Simulation summary

formula, symmetry, case, experiment, functional, remark, result
TiS, "P63/mmc, No. 194", -, -, PBEsol+DMFT, -, largest lasting moment of a d shell in the paramagnet 0.158 μB; largest instantaneous moment of a d shell 1.611 μB; mass enhancement of the quasiparticles 1.238
MgHfAu2, "Fm-3m, No. 225", -, -, AM05, without LO-TO splitting, highest zone-center phonon 247 cm-1
1T-NiTe2, P-3m1, -, "density = 7.52 g/cm³ (CdI2 type, X-ray density, second preparation, X-ray powder diffraction), a = 3.869, c = 5.308 Å (melonite, cadmium iodide type)", r²SCAN, -, density 7.461 g/cm³; mean distance to the nearest neighbour 2.582 Å; lattice constant a 3.861 Å; lattice constant c 5.411 Å; mean distance from the Ni site to its 6 nearest neighbours 2.582 Å
CaWO4, "I41/a, No. 88", -, -, WC, -, theoretical band gap 4.07 eV
InB4N5, "Imm2, No. 44", under 4.5 GPa pressure, -, r²SCAN, -, lattice constant a 2.693 Å; lattice constant b 13.99 Å; lattice constant c 3.856 Å; density 5.216 g/cm³; mean distance to the nearest neighbour 1.618 Å; shortest distance from In to its first shell of neighbours 2.045 Å
In2Ga2TeS5, "Cm, No. 8", -, -, HSE06+D3(BJ), -, electron effective mass 0.22 m_e
ZrGe2N4, "R3m, No. 160", -, -, r²SCAN, -, volume 11.4 Å³/atom
La2PtCuGe2, P-6m2, -, -, HISS+SOC, -, density of states within about 0.2 eV of the Fermi level 0.446 states/eV per atom
Rb2KNbO4, "I-42m, No. 121", -, -, PBEsol, -, electron effective mass 0.60 m_e
Nb6NiAu, "Pm-3, No. 200", -, -, rSCAN, -, density of states within about 0.2 eV of the Fermi level 1.273 states/eV per atom
ordered Ga0.2Al0.8P, "I-4m2, No. 119", -, -, r²SCAN, -, hole mass (harmonic mean over directions) 0.339 m_e
Rb2NiBr5, "I4mm, No. 107", -, -, HSE06, -, magnetic moment 0.12 μB/atom
MgCu2SiS4, "I-42m, No. 121", +1.5% isotropic strain within the (001) plane, "unstrained MgCu2SiS4 (Pmn21): volume = 18.83 Å³/atom (293 K, diffraction)", LDA, -, volume 18.0 Å³/atom
ZrTiCoPd, "P4mm, No. 99", -, -, HSE06, -, volume 15.4 Å³/atom
ScGa2AlN4, Amm2, -0.75% uniaxial strain along [100], -, PBEsol, -, theoretical band gap 2.38 eV
Ga4Al4TeSe7, "P3m1, No. 156", +2% uniaxial deformation along [11-20], -, HSE06+D3(BJ), -, volume 24.6 Å³/atom
LiAg2NbSe2S2, P2, -, -, PBEsol, -, volume 27.3 Å³/atom
Ga2TeSSe, "Cc, No. 9", -, -, revTPSS, doubtful: it includes the strain energy of another functional's geometry, energy of mixing from Ga2S2Se and Ga2Te2Se in the I41md structure -3.644 meV/atom
ZnHg3Te4, R3m, -, -, HSE06, -, volume 33.7 Å³/atom
Mg3CuS3Se, "Cm, No. 8", using the Mg3CdS3Se cell parameters, -, PBEsol, -, density of states within about 0.2 eV of the Fermi level 0.587 states/eV per atom
KTlI2, "R3m, No. 160", +1.5% uniaxial deformation along [11-20], -, WC, -, "energy relative to the unstrained cell 0.240 meV/atom; uniaxial stress, positive in tension 0.120 GPa"
InGa3Al2P6, "P3m1, No. 156", -, -, MACE-MPA-0 (machine-learned potential), without LO-TO splitting, highest zone-center phonon 432 cm-1
Mg9InGa2, "P4/mmm, No. 123", -, -, SevenNet-0 (machine-learned potential), -, volume 21.3 Å³/atom
VCo3Al2, "P4/mmm, No. 123", -, -, PBEsol+SOC, -, "density of states within about 0.2 eV of the Fermi level 0.738 states/eV per atom; largest spin moment on one atom 0.687 μB; largest orbital moment on one atom, in size 0.021 μB"